First-principles data

| Crystal | Space group | System | Method | Result | observed |
|---|---|---|---|---|---|
| VCrP (vanadium chromium phosphide) | P-62m, hexagonal | - | r²SCAN | formation enthalpy -0.6 eV/atom | - |
| Tl3Lu2Br9 (thallium lutetium bromide) | P-3m1, trigonal | - | GGA-PBE | mean atomic volume 36 Å³ per atom | - |
| layered CrLiO2 | - | - | PBEsol+U+V (U and V by linear response) | highest PBEsol+U+V on-site magnetic moment 2.47 Bohr magnetons | - |
| Ta-Ru compound TaRu | P2/m, monoclinic | - | GGA-PBE | density ρ 14.64 g cm⁻³; energy above the lowest-energy combination of other phases -74 meV/atom; energy of cohesion 7.77 eV/atom; total density of states (TDOS) at EF 0.84 per eV per atom | TaRu (L1_0, P4/mmm): density 14.83 g/cm³ |
| WO2Cl | C2/m | - | r²SCAN | net magnetic moment μ 0.0 μ_B/atom | - |
| Gd-Fe-Al compound GdFe6Al6 | Immm, orthorhombic | - | r²SCAN | max. atomic moment 7.23 Bohr magnetons; saturation magnetisation μ_0M_s 0.33 T; Fermi-level spin polarization magnitude 0.0 %; energy change from FM to the most stable non-FM ordering -35 meV per magnetic atom | Gd(Fe0.50Al0.50)12 (alloy, ThMn12 type, I4/mmm): saturation moment per atom 0.162 μB (300 K, magnetization) |
| TaRh2SbO8 | Cmm2, orthorhombic | - | r²SCAN | mean atomic volume 11 Å³ per atom | - |
| C15 V2Ta | - | - | GGA-PBE | shear modulus 34.4 GPa; tensile modulus 97 GPa | shear modulus 47.8 GPa (10 K, resonant ultrasound spectroscopy); V2Ta (alloy, Im-3m): Young's modulus 143.8 GPa (295 K, resonant ultrasound spectroscopy) |
| RuReCl6 (ruthenium rhenium chloride) | P-31m, trigonal | - | r²SCAN | density ρ 4.07 g cm⁻³; energy above the lowest-energy combination of other phases 49 meV/atom; energy of cohesion 3.48 eV/atom | - |
| Sn2PbBrF5 | Cm, monoclinic | - | HSE | calculated smallest valence-to-conduction band separation at the same k-point 4.03 eV | - |
| CuFeO5As | C2/c, monoclinic | - | r2SCAN+U | mean atomic volume 12 Å³ per atom | - |
| BaBeSi (barium beryllium silicide) | P63/mmc, hexagonal | compare: mixture | LDA | calculated LDA band gap 0.00 eV | - |